Calculated properties

1. hexagonal Br<sub>3</sub>RbV (P6<sub>3</sub>/mmc): r2SCAN+U+rVV10 largest atomic moment 2.54 μB, magnetisation 0.00 T, lead of parallel spins over the best other order -95 meV per magnetic atom; vs experiment: ordered moment 1.53 μB (for V, neutron diffraction)
2. cubic CuLiS (F-43m): DD-r2SCANH with spin-orbit coupling excess of the least direct gap over the band gap by DD-r2SCANH 0.00 eV
3. rhombohedral O<sub>3</sub>Sm<sub>2</sub> (R-3c): hybrid DFT (HSE06) (remark: 4f levels left out) calculated least direct gap 5.82 eV; vs experiment: O3Sm2 (cubic, Ia-3): band gap 5.0 eV
4. monoclinic AgF<sub>5</sub>Fe (C2/c): r2SCAN+U density 4.35 g/cm³, energy above competing phases 19 meV/atom
5. wurtzite BP (P6<sub>3</sub>mc): hybrid DFT (HSE06) volume 11.6 Å³ per atom; vs experiment: BP (F-43m): volume 11.77 Å³/atom (diffraction)
6. molybdenite (MoS<sub>2</sub>) (P6<sub>3</sub>/mmc): r2SCAN+rVV10 magnetic moment 0.00 μB per atom
7. ThPdSn (F-43m): r2SCAN+rVV10 volume 25.7 Å³ per atom
8. monoclinic Li<sub>11</sub>Ni<sub>5</sub>O<sub>16</sub> (Cm): hybrid DFT (HSE06) band gap by HSE06 2.28 eV